LDA run on Ga2TeSe, sheet, +4.5% uniaxial strain along a shortest lattice vector (remark: doubtful) finished: IP = 5.70 eV
r²SCAN+rVV10 run on BaO₂Sn [P4mm, #99] (remark: without LO-TO splitting) finished: highest phonon wavenumber at q = 0 (without LO–TO splitting) = 357 cm⁻¹
r²SCAN+D3(BJ)-ATM run on Cl₈I₃Sb [P1̄, #2] finished: static dielectric constant = 6.9
HSE06@PBE run on Bi3SbSTe5 [P1], +2.25% shear strain between [010] and [100] finished: calculated E_g (direct) = 0.589 eV
PW91 run on pyrite palladium diselenide finished: density of states N(E) averaged over approximately E_F ± 0.4 eV = 0.563 states/eV per atom
LDA run on PbNaO2 [P4/mmm] (remark: doubtful: it includes the strain energy of another functional's geometry) finished: heat of formation = -1.40 eV/atom
PBE run on SrMg2 [I4/mmm] finished: heat of formation = -0.02 eV/atom [measured: SrMg2 (P63/mmc): formation enthalpy = -21.4 kJ/mol]
LDA run on S₃Se₂Zn₅ [R3m, #160] finished: heat of formation = -0.83 eV/atom
Stillinger-Weber (force field) run on Hg4SSe3 [Cm] (remark: without LO-TO splitting) finished: highest phonon wavenumber at q = 0 (without LO–TO splitting) = 331 cm⁻¹
Stillinger-Weber (force field) run on sphalerite-type cadmium(II) telluride, (110) in-plane biaxial strain of +1% finished: total energy per atom referenced to zero strain = 1.175 meV/atom, half-trace of the in-plane stress tensor (compression negative) = 0.541 GPa
SCAN run on rock-salt ScS [Fm-3m], +1% biaxial strain in the (001) plane finished: mean atomic volume = 18.0 Å3/atom [measured: unstrained ScS (Fm-3m): volume = 17.23 Å³/atom (diffraction)]
PBE run on γ′-Co₃Nb finished: softest optical mode frequency at q = 0 (negative if unstable) = 183.6 cm⁻¹
mBJ run on AlCu₂InO₄ [P3̄m1, #164], (0001) in-plane biaxial strain of -2.4% finished: calculated E_g (direct) = 2.145 eV
r2SCAN run on Sn [Cmmm] finished: average v_F = 13.49 10⁵ m/s
PET-MAD-S 1.6 (machine-learned potential) run on HfNbAlC [P-3m1], +1.5% uniaxial strain along [0001] finished: total energy per atom referenced to zero strain = 2.378 meV/atom, axial stress under uniaxial loading (tensile positive) = 2.568 GPa
HSE06@PBE run on Ga₂SSe, atomically thin sheet, strained +4% along both in-plane axes (remark: doubtful) finished: IP = 6.23 eV
LDA run on BiCu₃InNi₃ [Pm, #6], (001) in-plane biaxial strain of -0.5% finished: density of states N(E) averaged over approximately E_F ± 0.2 eV = 0.531 states/eV per atom, total energy per atom referenced to zero strain = 0.422 meV/atom, half-trace of the in-plane stress tensor (compression negative) = -0.996 GPa
MACE-MPA-0 (machine-learned potential) run on GeSn₂Zr₃ [Cm, #8] (remark: without LO-TO splitting) finished: highest phonon wavenumber at q = 0 (without LO–TO splitting) = 221 cm⁻¹
GFN1-xTB (tight binding) run on In2GaAlN4 [Cm], +2% uniaxial strain along [100], other dimensions held finished: total energy per atom referenced to zero strain = 2.613 meV/atom, axial stress under uniaxial loading (tensile positive) = 2.794 GPa
PBE run on Ru₂TaTi [Fm3̄m, #225] finished: mean atomic volume = 15.3 Å3/atom
PBEsol run on HfWAlC [P-6m2], at 2 GPa finished: mean atomic volume = 14.3 Å3/atom
PBE run on LMP (LiMnPO₄) [R3̄, #148] (remark: not the ground state) finished: net spin moment = 0.71 μB per atom
GFN1-xTB (tight binding) run on BIn₃N₄ [P3m1, #156] (remark: without LO-TO splitting) finished: highest phonon wavenumber at q = 0 (without LO–TO splitting) = 1010 cm⁻¹
WC run on LaRbS₂ [R3̄m, #166], (0001) in-plane biaxial strain of -1% finished: softest optical mode frequency at q = 0 (negative if unstable) = 70.89 cm⁻¹